Calculations on Y2InN3 (Immm) with rev-vdW-DF2 yield an electron effective mass m* of 0.38 mₑ.
With DFT-PBE, we obtain for ScGaO3 (C2/m) an electron effective mass m* of 0.43 mₑ.
Calculations on a sheet of Ge2Sb2S5 with DFT-HSE06 yield an electron affinity (EA) of 4.80 eV.
When CaCO3 (Pnma) is measured, the highest zone-centre phonon is 1575 cm⁻¹ (298 K, Raman spectroscopy). Calculations on vaterite CaCO3 (Ama2 model) with DFT-PBE (remark: without LO-TO splitting) yield a maximum zone-center phonon frequency (no LO-TO splitting) of 1509 cm⁻¹.
With DFT-PBE, we obtain for RuIr (P-6m2) a volume per atom of 14.1 Å3/atom.
Calculations on BaSrZr2O6 (Fm-3m) (at a pressure of 8 GPa) with DFT-PBE yield an electron effective mass m* of 0.49 mₑ.
With DFT (LDA), we obtain for Cd3Be3S5Se (P3m1) a hole effective mass (harmonic mean over directions) of 0.511 mₑ.
Calculations on HgZnS2 (Cm) ((001) biaxial strain, ε_∥ = +1.6%, ε_⊥ = 0) with DFT-r2SCAN yield a hole effective mass (harmonic mean over directions) of 0.261 mₑ, a strain-induced change in total energy of 4.957 meV atom⁻¹ and a ⟨σ_∥⟩ (tension positive) of 2.225 GPa.